Calculated properties

| compound | symmetry | method | remark | computed band gap [eV] | experiment |
|---|---|---|---|---|---|
| sulvanite-type Cu3TaTe4 | - | HSE06 | - | 1.72 | - |
| Li8HgCd3Cl16 | Pm | HSE06 | - | 3.76 | - |
| trigonal MgBe2N2 | P-3m1 | r2SCAN+rVV10 | - | 4.76 | - |
| rhombohedral AgTaO3 | R-3c | HSE06 | - | 3.39 | - |
| hexagonal YInF6 | P-6 | HSE06 | - | 7.17 | - |
| cubic LiMgAs | F-43m | r2SCAN+rVV10 | - | 1.71 | - |
| hexagonal LuPtIn | P-62m | r2SCAN | - | 0.00 | - |
| trigonal RhTeBr | P-3m1 | vdW-DF-cx | - | 0.00 | - |
| orthorhombic K4NaAlS4 | I222 | r2SCAN | - | 3.32 | - |
| Pr4O4Se3 | Amm2 | HSE06 | 4f levels left out | 2.23 | band gap 1.87 eV (diffuse reflectance) |
| rhombohedral MoS2 | - | HSE06 | - | 1.42 | - |
| cubic KTlZn2F6 | Fm-3m | r2SCAN | - | 4.78 | - |
| trigonal CdGe2I6 | P-31m | r2SCAN+D4 | - | 2.27 | - |
| tetragonal Ta2NbCl7 | I4/mmm | DD-r2SCANH with spin-orbit coupling | - | 1.64 | - |
| rhombohedral PbCd(BO3)2 | R-3 | HSE06+D3 | - | 3.09 | - |
| hexagonal LaAuSi | P-6m2 | r2SCAN+rVV10 | - | 0.00 | - |
| tetragonal LiReO2F4 | P-421m | HSE06+D3 | - | 5.18 | - |
| rhombohedral Gd2PtAl6Ge4 | R-3m | r2SCAN | - | 0.00 | - |
| B2 MgAg | Pm-3m | r2SCAN | - | 0.00 | band gap 0 eV (metallic, no gap) |
| wulfenite (PbMoO4) | I41/a | HSE06 | - | 3.61 | - |
| 2H-AgAlO2 | - | r2SCAN+rVV10 | - | 1.91 | AgAlO2 (Pna21): optical gap 2.95 eV (at an unstated temperature, on a powder) |
| CsBS2 | P-6m2 | HSE06 | - | 2.97 | - |
| Na2CO3 | C2/m | HSE06 | - | 6.01 | - |
| trigonal Li2ZnS2 | P3m1 | r2SCAN+rVV10 | - | 2.72 | - |